Calculated properties

| Crystal | Space group | System | experiment | Theory | Remark | Bulk resistivity at room temperature [μΩ-cm] |
|---|---|---|---|---|---|---|
| tetragonal AlRu2Ti | P4/mmm | - | - | DFT-PBEsol | - | 11 |
| tetragonal In | I4/mmm | +2.4% uniaxial strain along [100] | unstrained In (I4/mmm): resistivity 8.2 μΩ cm (273 K) | DFT-PBEsol | doubtful | 8 |
| Al2SbP | R-3m | - | - | DFT-PBEsol | - | 18 |
| AlNb2C MAX phase | P6_3/mmc | +3.6% uniaxial strain along [0001], other dimensions held | unstrained AlNb2C (P63/mmc): resistivity 29 μΩ cm (300 K) | DFT-PBEsol | - | 18 |